{"formula": "ordered Cs0.5K0.5SbS0.5Se1.5", "sg": "P1", "case": "-0.75% biaxial strain in the (001) plane", "xc": "r2SCAN meta-GGA", "calculated lowest direct band-gap energy E_dir [eV]": 1.908}
{"formula": "Na2CdO2", "sg": "I4/mmm", "xc": "r2SCAN meta-GGA", "V/N [Å3/atom]": 15}
{"formula": "Pd7Cu", "sg": "Fm-3m", "xc": "DFT (PBEsol)", "V/N [Å3/atom]": 14}
{"formula": "RbTaF6", "sg": "Fm-3m", "case": "+3% uniaxial strain along [111], other dimensions held", "xc": "r2SCAN meta-GGA", "lowest q = 0 optical phonon frequency ν_opt (minus sign if imaginary) [cm⁻¹]": 28.68, "mean high-frequency relative permittivity": 1.636, "long-wavelength refractive index n_∞ averaged over polarisation directions": 1.279, "birefringence Δn (n_e − n_o)": 0.001}
{"formula": "MgFePt2", "sg": "P4/mmm", "case": "+1% biaxial strain in the (001) plane, other dimensions held", "xc": "rVV10", "magnetization M [μB/atom]": 0.9}
{"formula": "rutile-type CaBr2", "xc": "HSE06+BSE", "electron–hole binding energy of the lowest direct excitonic state [eV]": 1.088, "real part of the complex refractive index at 589 nm with excitonic effects": 1.945}
{"formula": "BeAg2PbTe4", "sg": "I-42m", "xc": "HSE06 hybrid DFT", "ΔE_f [eV per atom]": -0.2}
{"formula": "SrSnS3", "sg": "Pnma", "xc": "r2SCAN meta-GGA", "remark": "without LO-TO splitting", "ω_max(Γ) [cm⁻¹]": 329}
{"formula": "KHI2", "sg": "C2/c", "xc": "r2SCAN+D3(BJ)-ATM", "mean high-frequency relative permittivity": 3.081, "long-wavelength refractive index n_∞ averaged over polarisation directions": 1.755}
{"formula": "Cd3HgZn2Te6", "sg": "P3m1", "case": "at 1 GPa", "xc": "Stillinger-Weber (force field)", "V/N [Å3/atom]": 31}
{"formula": "Y3PtZn2", "sg": "P-3m1", "case": "on the lattice of Sc3PtZn2", "xc": "HSE06 hybrid DFT", "near-Fermi-level density of states (DOS, window half-width ≈ 0.2 eV) [states/eV per atom]": 0.482}
{"formula": "V3S2Se4", "sg": "P-3m1", "case": "on the lattice of Sn3S2Se4", "xc": "PBEsol+DMFT", "largest long-lived d-shell local moment in the paramagnetic state [μB]": 1.357, "largest instantaneous d-electron local moment [μB]": 2.108, "effective mass enhancement": 2.502}
{"formula": "ordered Mg0.5Zn0.5S0.25Te0.75", "sg": "Pmm2", "xc": "DFT (PBEsol)", "remark": "doubtful", "static ε_r": 10}
{"formula": "CsNaCdO2", "sg": "C2/m", "xc": "DFT (PBEsol)", "hole conductivity effective mass (directional harmonic mean) [m0]": 1.252, "G_VRH [GPa]": 18.39, "Young's modulus (Voigt–Reuss–Hill average) [GPa]": 47.93, "Hill-averaged Poisson ratio": 0.303, "polycrystalline longitudinal sound velocity [km s⁻¹]": 3.486}
{"formula": "Ba3Lu4O9", "sg": "R32", "case": "+2% biaxial strain in the (0001) plane", "xc": "r2SCAN meta-GGA", "lowest q = 0 optical phonon frequency ν_opt (minus sign if imaginary) [cm⁻¹]": 20.83, "mean high-frequency relative permittivity": 3.994, "long-wavelength refractive index n_∞ averaged over polarisation directions": 1.998, "birefringence Δn (n_e − n_o)": 0.028}
{"formula": "Y3FeSb", "sg": "Pm-3m", "xc": "HSE06 hybrid DFT", "near-Fermi-level density of states (DOS, window half-width ≈ 0.2 eV) [states/eV per atom]": 0.843, "G_VRH [GPa]": 26.77, "Young's modulus (Voigt–Reuss–Hill average) [GPa]": 69.66, "Hill-averaged Poisson ratio": 0.301, "polycrystalline longitudinal sound velocity [km s⁻¹]": 4.078, "shear sound speed (polycrystalline) [km s⁻¹]": 2.175}
{"formula": "In5N2PAs2", "sg": "Imm2", "xc": "WC", "remark": "doubtful: it includes the strain energy of another functional's geometry", "ΔE_f [eV per atom]": -0.1}
{"formula": "CoPdB2", "sg": "Amm2", "xc": "r2SCAN meta-GGA", "near-Fermi-level density of states (DOS, window half-width ≈ 0.2 eV) [states/eV per atom]": 0.490, "Fermi velocity averaged over the Fermi surface [10⁵ m/s]": 3.649}
{"formula": "MgGaAlO4", "sg": "Imma", "xc": "DFT (PBEsol)", "V/N [Å3/atom]": 10}
{"formula": "ordered Ta1.5Nb0.5CN", "sg": "Pmm2", "xc": "r2SCAN-L", "remark": "doubtful: it includes the strain energy of another functional's geometry", "ΔE_f [eV per atom]": -0.8}
{"formula": "Si2N2O", "sg": "Cmc2_1", "case": "-3% biaxial strain in the (010) plane", "xc": "DFT (PBEsol)", "V/N [Å3/atom]": 11, "expt.": "unstrained Si2N2O (Cmc21): volume = 11.76 Å³/atom (diffraction)"}
{"formula": "RbSrAs", "sg": "P4/nmm", "xc": "WC", "electron band mass [m0]": 0.21}
{"formula": "Cu3AsTe2Se2", "sg": "C2", "case": "+2% uniaxial strain along [001]", "xc": "r2SCAN meta-GGA", "maximum first-shell As–neighbour separation r_max [Å]": 2.672, "average transverse strain [%]": -0.759}
{"formula": "NaRhTe2", "sg": "R-3m", "xc": "DFT (PBEsol)", "V/N [Å3/atom]": 25}
{"formula": "GaB2As2Sb", "sg": "I-4m2", "xc": "DFT (PBEsol)", "remark": "doubtful: the gap is so narrow that the bands may be crossed or inverted", "calculated band gap [eV]": 0.1}
{"formula": "ZrTiTa4Mo6", "sg": "C2/m", "case": "at 5 GPa", "xc": "PET-OMat-S (machine-learned potential)", "V/N [Å3/atom]": 17}
{"formula": "Sr4PbTe5", "sg": "I4/m", "xc": "DFT (PBEsol)", "bulk modulus K [GPa]": 37}
{"formula": "AgAlTe2", "sg": "P42/m", "xc": "r2SCAN meta-GGA", "remark": "without LO-TO splitting", "ω_max(Γ) [cm⁻¹]": 360}
{"formula": "ZrNbGaC", "sg": "P-6m2", "xc": "DFT-LDA", "ΔE_f [eV per atom]": -0.7}
{"formula": "PbWO5", "sg": "Cm", "case": "on the lattice of SnWO5", "xc": "r2SCAN meta-GGA", "average nearest-neighbor distance [Å]": 1.881, "average nearest-neighbor distance at the 5-coordinate Pb site [Å]": 2.060}
{"formula": "SrRhSi", "sg": "P4/nmm", "xc": "HISS+SOC", "calculated band gap [eV]": 0.0}
{"formula": "AsP", "sg": "P-3m1", "case": "at 4 GPa", "xc": "rVV10", "lowest q = 0 optical phonon frequency ν_opt (minus sign if imaginary) [cm⁻¹]": 51.61}